crystal	symmetry	case	method	remark	cell volume per atom [A^3/atom]	measured
tetragonal GeSb2Se2Te2	I-4m2, tetragonal	-	GGA-PBE	-	30.0	-
monoclinic Zr2Al2O7	C2/m, monoclinic	-	rigid-ion Morse (force field)	doubtful: it relaxed to a cell whose proportions differ from the given one's by over 8%	11.8	-
CuAu-type GaInAs2	-	-	PBE+D3(BJ)	-	25.8	-
rhombohedral AlIn2YO6	R3, rhombohedral	+1.6% uniaxial strain parallel to [0001]	AM05	-	12.1	-
Pt2GeSi	P4mm	-	PET-OMat-S (machine-learned potential)	-	15.8	-
trigonal Ti2Te3	P-31c, trigonal	-0.8% uniaxial strain parallel to [0001]	GGA-PBEsol	-	23.6	-
body-centered cubic Nb	-	-	GGA-PBEsol	-	17.5	volume = 18.56 Å³/atom (diffraction)
orthorhombic K4Sb2O5	Amm2, orthorhombic	-2.4% uniaxial strain parallel to [001]	GGA-PBE	-	21.3	-
lonsdaleite Ge	-	+1% uniaxial strain parallel to [11-20]	RPBE	-	24.8	unstrained Ge (Fd-3m): volume = 22.63 Å³/atom (298 K, diffraction)
CoB	Pnma	at 10 GPa	PET-OMat-S (machine-learned potential)	-	7.5	CoB (Pnma) at ambient pressure: volume = 7.86 Å³/atom (diffraction)
Ru2IrAg	Pmm2	-0.5% biaxial strain in the (001) plane	PET-OMAD-S (machine-learned potential)	-	14.2	-
hexagonal NbVCP	P-6m2, hexagonal	-	GGA-PBE	-	12.4	-
In3GaSe3S	P3m1	-1.2% biaxial strain in the (0001) plane	PBE+D3(BJ)	-	26.9	-
tetragonal Al2Ga4P3Sb3	P-4m2, tetragonal	-	GGA-PBE	-	25.2	-
orthorhombic NiTiSi4	F222, orthorhombic	at 20 gigapascals	GGA-PBE	-	11.9	-
rhombohedral CdCl2	R-3m, rhombohedral	-	PET-OMAD-S+D3(BJ) (machine-learned potential)	-	23.4	volume = 24.94 Å³/atom (diffraction)
Al	Fm-3m	-	GGA-PBE	-	16.3	volume = 16.60 Å³/atom (diffraction)
Pt2Te2SeS	P3m1	-	PBE+D3(BJ)	-	21.0	-
TiIrPd2Si4	Pm	-2% biaxial strain in the (001) plane	GGA-PBEsol	-	13.9	-
monoclinic Ni2Pt2GeSi3	Pm, monoclinic	+0.75% uniaxial strain parallel to [100]	GGA-PBE	-	14.2	-
tetragonal NbAlPbLaO6	I-4m2, tetragonal	-	MACE-MPA-0 (machine-learned potential)	-	12.4	-
NaAgSe	I4/mmm	-	GGA-PBE	-	32.5	-
orthorhombic ZnCdSSe	Pmm2, orthorhombic	-1.6% uniaxial strain parallel to [001]	GGA-PBE	-	24.6	-
orthorhombic PNbO4	Cmcm, orthorhombic	-	GGA-PBE	-	11.4	-